DFT results

In the lab, WS2 (R3m) shows an optical gap of 2.07 eV (3R). PBE+D3(BJ) predicts that 3R-tungsten(IV) sulfide [No. 160] has a theoretical band gap of 0.89 eV.

DFT-PBEsol gives Ru7Ta5Ti2 [No. 123] (+1.5% biaxial strain in the (001) plane, other dimensions held) a density of states within about 0.4 eV of the Fermi level of 0.873 states/eV per atom, an energy relative to the unstrained cell of 10.87 meV/atom and a mean in-plane stress, positive in tension of 7.823 GPa.

DFT-PBEsol predicts that AlO4ScZn [No. 160] has a lattice constant a of 3.214 Å, a lattice constant c of 25.23 Å, a density of 4.444 g/cm³, a mean distance to the nearest neighbour of 1.924 Å, a shortest distance from O to its first shell of neighbours of 1.856 Å and a longest distance from O to its first shell of neighbours of 2.124 Å.

PW91 predicts that TiZn2 [No. 139] has a density of states within about 0.4 eV of the Fermi level of 0.665 states/eV per atom.

SevenNet-0 (machine-learned potential) gives Ge4Si7Sn [No. 8] (remark: without LO-TO splitting) a highest zone-center phonon of 394 cm-1.

Experiment gives HfN (Fm-3m) a C44 of 150 GPa (rock salt), a Poisson's ratio of 0.28 (sound velocity) and a Debye temperature of 291 K (NaCl type, 298 K, diffraction, X-ray Debye-Waller factors). rev-vdW-DF2 predicts that δ-hafnium(III) nitride has an elastic constant C44 of 128.0 GPa, a Poisson's ratio (Hill average) of 0.248, a longitudinal speed of sound in a polycrystal of 5.995 km/s, a transverse speed of sound in a polycrystal of 3.471 km/s and an elastic Debye temperature of 508.6 K.

Experiment gives unstrained CoNi3 (Fm-3m) a saturation moment per atom of 0.9 μB (extrapolated to 0 K and infinite field, magnetic induction). DFT-PBEsol predicts that CoNi3 [No. 166] (-1.5% uniaxial strain along [0001], other dimensions held) has a magnetic moment of 0.87 μB/atom.

rev-vdW-DF2 gives MnCl2 [C2/m] (+1.2% biaxial strain in the (001) plane) a largest spin moment on one atom of 4.410 μB, an energy relative to the unstrained cell of 1.165 meV/atom and a mean in-plane stress, positive in tension of 0.869 GPa.

PBE+D3(BJ) predicts that lead(IV) fluoride (PbF4) [No. 139] (at 8 GPa) (remark: doubtful) has a static dielectric constant of 18.1.

DFT-PBEsol predicts that Au2GaSbSn2 [No. 115] has a formation energy of -0.11 eV/atom.

PET-MAD-S 1.6 (machine-learned potential) predicts that hafnium titanate (HfTiO4) [No. 47] (-1% biaxial strain in the (001) plane) has a volume of 11.3 Å³/atom.

DFT-r2SCAN gives MnPb3Se2Te2 [Pm] (remark: not the ground state) a formation energy of -0.58 eV/atom.

In the lab, NaI (Fm-3m) shows a melting point of 661 °C (rock-salt). DFT-r2SCAN gives NaI [Fm-3m] a melting point of 871.7 K.

DFT-PBEsol predicts that GaIn3N4 [No. 156] (+1% biaxial strain in the (0001) plane) has an energy relative to the unstrained cell of 2.198 meV/atom and a mean in-plane stress, positive in tension of 2.561 GPa.

DFT (LDA) gives HfMgO12Sc6 [No. 5] a hole mass (harmonic mean over directions) of 2.900 m_e.

PET-OMat-S (machine-learned potential) gives cubic perovskite calcium hafnium oxide a volume of 13.8 Å³/atom.

DFT-r2SCAN gives GeMgO2 [P21/m] an electron effective mass of 0.82 m_e.

r2SCAN+rVV10 predicts that Ge3O8Ti [No. 12] (-1% biaxial strain in the (010) plane) has an electron effective mass of 1.41 m_e.

DFT-PBE predicts that CaCr4S8 [R-3m] (spins alternating (10-10) planes) has a magnetic moment of 0.00 μB/atom.

In the lab, LaMg (Pm-3m) shows a formation enthalpy of -24.3 kJ/mol (β-brass type, 292 K). DFT-r2SCAN predicts that B2 LaMg has a formation energy of -0.13 eV/atom.

AM05 predicts that CoMnS2Te2 [No. 6] (+3.6% biaxial strain in the (001) plane) has a density of states within about 0.2 eV of the Fermi level of 0.699 states/eV per atom, a spin polarisation near the Fermi level of 11.02 % and a largest spin moment on one atom of 2.836 μB.

DFT-PBEsol gives SrHfMo2P6 [Pma2] (+1% biaxial strain in the (001) plane) a volume of 17.5 Å³/atom.

DFT-PBE predicts that Ni3N [P6322] has a density of states within about 0.2 eV of the Fermi level of 0.602 states/eV per atom.

PW91 gives As2Cl2Li3Sb [No. 42] (at 3 GPa) a density of states within about 0.2 eV of the Fermi level of 0.144 states/eV per atom.